Computed values

Cs3La(AsO4)2 (space group P-3m1) | HSE06 | theoretical smallest direct band-gap energy E_g,dir: 5.89 eV | theoretical E_gap with SO coupling: 5.87 eV
magnesium scandium uranium nitride (Mg3Sc2UN6) (space group C2/m, #12) | HSE06 | theoretical smallest direct band-gap energy E_g,dir: 2.73 eV | theoretical E_gap with SO coupling: 2.63 eV | theoretical spin-orbit-corrected direct band-gap energy: 2.63 eV
Li2Fe4O3F8 (space group P-1) | HSE06 | theoretical smallest direct band-gap energy E_g,dir: 3.73 eV
PbZr(BO3)2 (space group R-3c, #167) | r2SCAN | theoretical smallest direct band-gap energy E_g,dir: 4.67 eV | theoretical E_gap with SO coupling: 3.93 eV
SrZnAsH (space group P3m1, #156) | r2SCAN | theoretical smallest direct band-gap energy E_g,dir: 1.66 eV
titanium vanadium chloride (TiV2Cl6) (space group C2/m, #12) | HSE06 | theoretical smallest direct band-gap energy E_g,dir: 2.86 eV
silver hafnium vanadium oxide (AgHfVO5) (space group C2/c, #15) | HSE06 | theoretical smallest direct band-gap energy E_g,dir: 3.58 eV | theoretical E_gap with SO coupling: 3.44 eV | theoretical spin-orbit-corrected direct band-gap energy: 3.53 eV
FeAuO4 (space group I41md) | HSE06 | theoretical smallest direct band-gap energy E_g,dir: 1.87 eV | theoretical E_gap with SO coupling: 1.63 eV
CeB12H12 (space group P31c, #159) | HSE06 | theoretical smallest direct band-gap energy E_g,dir: 1.11 eV
CrH16C8O2Br2 (space group P-1, #2) | HSE06 | theoretical smallest direct band-gap energy E_g,dir: 3.47 eV
BaCu2CrS4 (space group I222) | r2SCAN | theoretical smallest direct band-gap energy E_g,dir: 0.75 eV
Mg2ZnSe2S (space group Cmc2_1, #36) | HSE06 | theoretical smallest direct band-gap energy E_g,dir: 3.54 eV | theoretical E_gap with SO coupling: 3.47 eV
BaAu2SnTe4 (space group I222) | HSE06 | theoretical smallest direct band-gap energy E_g,dir: 0.39 eV | theoretical E_gap with SO coupling: 0.39 eV | theoretical spin-orbit-corrected direct band-gap energy: 0.39 eV
RhP3O9 (space group P-1, #2) | HSE06 | theoretical smallest direct band-gap energy E_g,dir: 4.16 eV | theoretical E_gap with SO coupling: 4.10 eV
AgCuS (silver copper sulfide) (space group Cmcm, #63) | HSE06 | theoretical smallest direct band-gap energy E_g,dir: 1.03 eV | theoretical E_gap with SO coupling: 1.03 eV; vs measured: AgCuS (room-temperature orthorhombic (beta), Cmc21): band gap = 0.9 eV (optical diffuse reflectance), band gap = 1.25 eV (powder, 300 K, diffuse reflectance)
CsSrHF2 (space group P4/mmm) | HSE06 | theoretical smallest direct band-gap energy E_g,dir: 5.23 eV | theoretical E_gap with SO coupling: 5.03 eV